Simulation summary

PBE+D3 predicts that BaMgF<sub>4</sub> (barium magnesium fluoride) (space group Cmc2<sub>1</sub>) has a mean atomic volume of 14.8 Å3/atom. In the lab, it shows a volume of 14.47 Å³/atom (150 K, diffraction).

r2SCAN+D3 gives Heusler Cu<sub>2</sub>NiSn a mean atomic volume of 13.2 Å3/atom. When it is measured, the volume is 13.26 Å³/atom (diffraction).

GGA-PBEsol gives tetragonal pentamolybdenum trisilicide a mean atomic volume of 14.0 Å3/atom. Measurements on it find a volume of 14.17 Å³/atom (diffraction).

r²SCAN gives UB4 (space group P4/mbm) a mean atomic volume of 10.1 Å3/atom. In experiments on it, the volume is 9.97 Å³/atom (diffraction).

r²SCAN predicts that gamma-InSe (space group R3m) has a mean atomic volume of 30.8 Å3/atom.

GGA-PBE gives CsSmGeSe<sub>4</sub> (space group P2<sub>1</sub>2<sub>1</sub>2<sub>1</sub>) a mean atomic volume of 33.2 Å3/atom. In the lab, it shows a volume of 31.04 Å³/atom (298 K, diffraction).

GGA-PBE gives CdCl2-type nickel chloride a mean atomic volume of 23.5 Å3/atom. As measured, it has a volume of 20.31 Å³/atom (diffraction).

B3LYP gives clinopyroxene calcium magnesium metasilicate a mean atomic volume of 11.3 Å3/atom. Experimentally, CaMgSi2O6 (C2/c) has a volume of 10.98 Å³/atom (diffraction).

LAK predicts that CaNb<sub>2</sub>O<sub>6</sub> (calcium metaniobate) (space group Pbcn) has a mean atomic volume of 12.8 Å3/atom. When it is measured, the volume is 12.41 Å³/atom (diffraction).

vdW-DF-cx predicts that ZrCl<sub>3</sub> (zirconium trichloride) (space group P6<sub>3</sub>/mcm) has a mean atomic volume of 27.1 Å3/atom. Experimentally, ZrCl3 (C2/m) has a volume of 40.84 Å³/atom (diffraction).

vdW-DF-cx predicts that Rb<sub>3</sub>Ti<sub>3</sub>O(PO<sub>4</sub>)<sub>3</sub>(P<sub>2</sub>O<sub>7</sub>) (space group Pca2<sub>1</sub>) has a mean atomic volume of 13.9 Å3/atom.

r2SCAN0 gives BaMnF<sub>4</sub> (barium manganese fluoride) (space group Cmc2<sub>1</sub>) a mean atomic volume of 15.7 Å3/atom. As measured, it has a volume of 15.93 Å³/atom (245 K, diffraction).